Within HSE, orthorhombic Pb₃Sn₂Si₃ [Cmm2] is found to have a volume of 30.7 Å³ per atom.
moissanite-6H (SiC) ((10-10) biaxial strain, ε = -1%) was studied in PET-MAD-S 1.6 (machine-learned potential), where its volume equals 10.2 Å³ per atom. In the lab, unstrained SiC (6-layer polytype, P63mc) shows a volume of 10.36 Å³/atom (diffraction).
Within CAM-B3LYP, In3BP2As2 [Amm2] is found to have a volume of 23.1 Å³ per atom.
Within r²SCAN, tetragonal ordered Rb₁.₅K₀.₅Se [P-4m2] is found to have a volume of 42.1 Å³ per atom.
hexagonal ordered Mg₀.₇₅Cd₀.₂₅O [P-6m2] was studied in HSE, where its volume equals 12.4 Å³ per atom.
cubic BiSnAu [F-43m] was studied in LDA, where its volume equals 26.0 Å³ per atom.
Within r²SCAN, orthorhombic Ni₃Ta [Fmmm] is found to have a volume of 12.0 Å³ per atom. In experiments on Ni3Ta (Pmmn), the volume is 12.22 Å³/atom (diffraction).
Within PET-OMAD-S (machine-learned potential), tetragonal ScMgNO [P4/mmm] is found to have a volume of 10.5 Å³ per atom.